Simulation summary

SevenNet-l3i5 (machine-learned potential) gives O5 V2 (I4/mmm) a volume of 16.2 Å³/atom. Experiment gives O5 V2 (Pmmn) a volume of 12.91 Å³/atom (diffraction).
DFT (PBE) gives NbRu2Al (P4/mmm) (+4.5% shear strain between [110] and [001]) a density of states within about 0.2 eV of the Fermi level of 0.315 states/eV per atom and a mean Fermi velocity of 4.400 10⁵ m/s.
HSE06@PBE predicts that Li1 Nb1 O3 (Pnma) has a theoretical smallest direct gap of 4.514 eV. Experimentally, Li1 Nb1 O3 (R3c) has a smallest direct gap of 3.9 eV (single crystal, 298 K, direct transition).
r2SCAN+rVV10 predicts that SnGeO2 (P4/nmm) (-1.5% biaxial strain in the (001) plane) has a lowest optical phonon at the zone centre (negative if imaginary) of 34.75 cm⁻¹.